First-principles data

## low cristobalite (silicon(IV) oxide), (001) face, slab thickness = 8.8 Å
PBE results
computed smallest valence-to-conduction band gap at the same k-point: 3.620 eV
measured: bulk SiO2 (P42/mnm): optical gap = 8.75 eV (single crystal, 290 K, optical absorption threshold)

## GeSiCSn [R3m, no. 160], (11-20) face, slab thickness = 7.5 Å
PBEsol results
remark: doubtful: it includes the strain energy of another functional's geometry
γ_surf: 1.24 J/m^2

## In4GaP4As [Cm], Se substituting for P (site 1 of 4), 1 in 12
PET-OMat-S+D3(BJ) (machine-learned potential) results
substitution energy E_sub: -0.38 eV

## ordered W0.5Mo0.5Te2 [Cm, no. 8], sheet, N = 2 layers
r2SCAN+rVV10 results
remark: doubtful
electron affinity (EA): 3.88 eV

## ordered In0.5Ga0.5Se0.5S0.5, sheet
r2SCAN results
remark: doubtful
VBM depth below vacuum: 6.54 eV

## Al6P3Sb2As [C2], (100) surface, 12.3 Å film
HSE06@PBE results
computed smallest valence-to-conduction band gap at the same k-point: 1.518 eV

## ordered Ge1.5Si1.5N4 [C2, no. 5]
PBEsol results
a-axis lattice constant: 9.399 Å
b: 6.664 Å
c: 6.601 Å

## W3GeSi5 [Fmm2]
r2SCAN results
DOS near EF (about ±0.4 eV): 0.114 states/eV per atom

## PdNiGeSi [Pmn2_1, no. 31]
PBE results
a-axis lattice constant: 3.361 Å
b: 5.708 Å
c: 6.028 Å
crystal density: 7.632 g/cm³
mean distance to the closest neighbouring atom: 2.406 Å
shortest interatomic distance: 2.357 Å

## wolframite-type scandium orthotantalate, neutral antisite tantalum on the scandium sublattice (Ta_Sc), 24-atom simulation cell
PBEsol results
net spin magnetization integrated over the cell: 1.949 Bohr magnetons
max. atomic spin moment ms: 0.379 Bohr magnetons

## AgP2 [P21/c], (001) surface, 14.2 Å film
PBEsol results
electron affinity (EA): 4.99 eV

## ordered Mg0.2Zn0.8Te [R3m, no. 160], (11-20) face, slab thickness = 6.6 Å
RPBE results
remark: doubtful: it includes the strain energy of another functional's geometry
γ_surf: 0.22 J/m^2

## 10H-lead diiodide, sheet, 1L
PBE0@PBE results
electron affinity (EA): 3.18 eV

## ordered Hf0.5Zr0.5S2 [I-4m2, no. 119], (100) face, slab thickness = 5.1 Å
PBEsol results
electron affinity (EA): 5.05 eV

## tetragonal rutile vanadium(IV) oxide, (001) face, slab thickness = 4.2 Å
PBE+U results
magnetic moment per atom: 0.33 μB/atom

## Mg3Au [P6_3/mmc, no. 194]
PBE results
enthalpy of formation: -0.40 eV/atom

## ordered AlP0.75As0.25 [Cm, no. 8], neutral native arsenic interstitial (As_i), 48-atom simulation cell
revTPSS results
computed maximum gap around the Fermi energy: 0.774 eV
computed energy gap between occupied and unoccupied states: 0.000 eV

## Zn5Se4Te [I-4m2], (100) surface, 4.1 Å film
PBE results
VBM depth below vacuum: 5.39 eV

## Pb3CdSn2TeSe5 [Cmmm, no. 65]
r2SCAN results
remark: doubtful: it includes the strain energy of another functional's geometry
enthalpy of formation: -0.54 eV/atom

## FeB-type hafnium monosilicide [Pnma, no. 62], neutral hafnium vacancy defect (Vac_Hf), in the hafnium-rich limit, using a cell of 32 atoms
SevenNet-l3i5 (machine-learned potential) results
defect formation enthalpy ΔHf: 3.47 eV

## Zn3S2Se [Imm2], (100) surface, 3.8 Å film
LDA results
VBM depth below vacuum: 6.10 eV

## LaCuOS (lanthanum copper oxysulfide) [P4/nmm, no. 129], (100) face, slab thickness = 8.0 Å
PBE+D3(BJ) results
VBM depth below vacuum: 3.97 eV

## TiV2TaO8 [Pm]
MACE-MPA-0 (machine-learned potential) results
bulk modulus: 167 GPa

## HfTiN [Pmn2_1, no. 31], neutral native nitrogen interstitial (N_i), relative to the pure elements, supercell of 24 atoms
PBE results
defect formation enthalpy ΔHf: -2.64 eV

## Al2Cu [Immm, no. 71], (001) face, slab thickness = 12.4 Å
EAM (force field) results
γ_surf: 1.11 J/m^2

## Na2ZnHfO4 [C2/m, no. 12], (010) face, slab thickness = 7.8 Å
r2SCAN results
γ_surf: 1.68 J/m^2

## SnSiO4 [C2]
LDA results
volume per atom: 16.6 Å³/atom

## Nb3VSe4Te4 [P3m1], I substituting for Te (site 3 of 4), 25% I
LDA results
DOS near EF (about ±0.4 eV): 0.595 states/eV per atom
near-EF spin polarization: -5.02 %
net spin magnetization integrated over the cell: 0.747 Bohr magnetons
max. atomic spin moment ms: 0.633 Bohr magnetons

## HfZrO4 [I41/a], (110) surface, 5.4 Å film
PBE results
mean distance to the closest neighbouring atom: 2.064 Å
film thickness measured between the outermost atomic centers: 4.785 Å
shortest interatomic distance: 1.954 Å

## ordered Hg0.6Zn0.4Se0.4Te0.6 [R3m, no. 160], (11-20) face, slab thickness = 4.5 Å
LDA results
remark: doubtful: it includes the strain energy of another functional's geometry
γ_surf: 0.34 J/m^2

## ordered Ta0.8Nb0.2C [C2/m, no. 12]
vdW-DF-C09 results
DOS near EF (about ±0.2 eV): 0.325 states/eV per atom

## Mg2Zn, (001) film, ~10 Å slab cut parallel to the {0001} planes of the hexagonal parent structure
PBE results
work function: 3.83 eV